Calculated properties

Nb5S8 (space group #149) by r2SCAN+rVV10 => mass per unit volume 4.98 g/cm^3, decomposition energy (negative if stable) 12 meV/atom, cohesive energy Ec 5.83 eV per atom, electronic DOS g(EF) 0.28 per eV per atom
Eu3Cu2Se4 (space group C2/m) by r2SCAN meta-GGA => mass per unit volume 6.92 g/cm^3, decomposition energy (negative if stable) 63 meV/atom, cohesive energy Ec 4.29 eV per atom, electronic DOS g(EF) 0.12 per eV per atom
LiBe4N3 (space group #4) by AFQMC on cohesion (with the RPA's size correction) => cohesive energy from auxiliary-field quantum Monte Carlo 4.90 eV per atom, fraction of the cohesive energy due to electron correlation 31 %
Pb2InSbTe4 (space group #166) by r2SCAN+rVV10 => bulk elastic modulus 37 GPa
V4BS8 (211) (space group #216) by r2SCAN meta-GGA => surface formation energy 0.51 J m⁻²
Fe6InSn (space group #187) by r2SCAN meta-GGA => maximum magnetic moment on an individual atom 2.76 μ_B, net magnetization 1.62 T, absolute DOS spin polarization at EF 23 %, energy gain of the FM state over the most stable alternative spin configuration 42 meV per magnetic atom
lithium nitridoferrate(III) (space group #51) by HSE06 hybrid DFT => calculated band gap 3.01 eV
Th4Mn2Ni8Be3Si3As4N4 (space group #139) by r2SCAN meta-GGA => G 57 GPa, Young's modulus 147 GPa
La2MoO6 (space group #6), spin-unpolarized by r2SCAN meta-GGA => mass per unit volume 6.42 g/cm^3, cohesive energy Ec 6.24 eV per atom
Cu2HfRuS5 (space group #82) by r2SCAN+rVV10 => atomic volume 17.7 A^3/atom
VMo (110) (space group #221) by DFT (PBEsol) => surface formation energy 3.00 J m⁻²
BiCuNi2O6 (space group #14) by r2SCAN+U+rVV10 => atomic volume 10.7 A^3/atom
WFeBi2 (space group #6) by r2SCAN+rVV10 => maximum magnetic moment on an individual atom 2.98 μ_B, absolute DOS spin polarization at EF 20 %
SmIn5Al6O18 (space group Pmc21) by HSE06 hybrid DFT (remark: 4f moments left out) => net spin moment 0.00 μB per atom
Cu3GaO6 (space group #10) by r2SCAN meta-GGA => net spin moment 0.14 μB per atom
LiMnNi4Ga2 (space group #47) by r2SCAN meta-GGA => bulk elastic modulus 134 GPa
ZrWO4 (space group P2/c) by r2SCAN meta-GGA => atomic volume 12.0 A^3/atom
calcium metaborate (space group #14) by r2SCAN meta-GGA => atomic volume 9.0 A^3/atom [measured: CaB2O4 (Pccn): volume 10.35 Å³/atom (diffraction)]
copper sesquioxide (space group #43) by r2SCAN+rVV10 => calculated band gap 0.39 eV
trizinc diarsenide (space group #148) by r2SCAN meta-GGA => E_form -0.15 eV per atom [measured: Zn3As2 (phase not stated): formation enthalpy -32 kcal/mol (298 K)]
Ni11Ir (space group #129) by r2SCAN meta-GGA => mass per unit volume 10.58 g/cm^3, decomposition energy (negative if stable) 42 meV/atom, cohesive energy Ec 4.82 eV per atom, electronic DOS g(EF) 1.22 per eV per atom
Tl4Ag2Hg5Te8 (space group #2) by a fit to the RPA's screening (on r2SCAN's bands) => screening parameter μ 1.17 Å⁻¹
ZrTa2Ge3 (space group P21/c) by PET-MAD, harmonic, on a structure that the potential relaxed and DFT didn't => lowest zone-center optical phonon frequency (MLIP, imaginary shown as negative) 30 cm⁻¹, highest Γ-point phonon frequency without LO-TO splitting (machine-learning potential) 285 cm⁻¹, lowest cell-doubling zone-boundary phonon frequency (MLIP, imaginary modes shown as negative) 15 cm⁻¹, most negative phonon frequency (MLIP, 0 if no imaginary modes) 0 cm⁻¹, MLIP maximum phonon frequency 285 cm⁻¹, average vibrational frequency calculated with a machine-learned force field 161 cm⁻¹
scandium sesquioxide (space group #8) by r2SCAN meta-GGA => mass per unit volume 3.58 g/cm^3, cohesive energy Ec 7.05 eV per atom [measured: Sc2O3 (Ia-3): cohesive energy 7.07 eV per atom (heats of formation); Sc2O3 (cubic, Ia-3): density 3.85 g/cm³]
InOsO4 (space group #109) by r2SCAN meta-GGA => mass per unit volume 8.63 g/cm^3, decomposition energy (negative if stable) 28 meV/atom, cohesive energy Ec 5.02 eV per atom
SrMnO2(SO4) (space group #11) by r2SCAN+U => mass per unit volume 3.88 g/cm^3, decomposition energy (negative if stable) 153 meV/atom
Sc2W2C3 (space group #12), spin-unpolarized by r2SCAN meta-GGA => atomic volume 12.9 A^3/atom
Ti2Co2NiCuInGa (space group Pmm2) by r2SCAN meta-GGA => mass per unit volume 8.03 g/cm^3, decomposition energy (negative if stable) 36 meV/atom, cohesive energy Ec 4.44 eV per atom, electronic DOS g(EF) 0.43 per eV per atom
Ag2Cu3O6 (space group #2) by r2SCAN+DMFT at 600 K, paramagnetic => ratio of the DMFT effective mass to the band mass 1.16, γ per formula unit (DMFT) 11.1 mJ/(mol K²), largest DMFT instantaneous local moment m_inst along the spin quantisation axis 0.84 μ_B, largest dynamically screened local magnetic moment along a single axis in the paramagnetic phase (DMFT) 0.10 μ_B, DMFT bandgap Eg in the PM phase 0.0 eV
TmSc3O6 (space group #146) by r2SCAN meta-GGA => E_form -3.85 eV per atom
B3O3N (space group #26) by r2SCAN meta-GGA => net spin moment 0.00 μB per atom
TiRuO4 (space group #13) by r2SCAN meta-GGA => maximum magnetic moment on an individual atom 1.12 μ_B, net magnetization 0.00 T, energy gain of the FM state over the most stable alternative spin configuration -35.6 meV per magnetic atom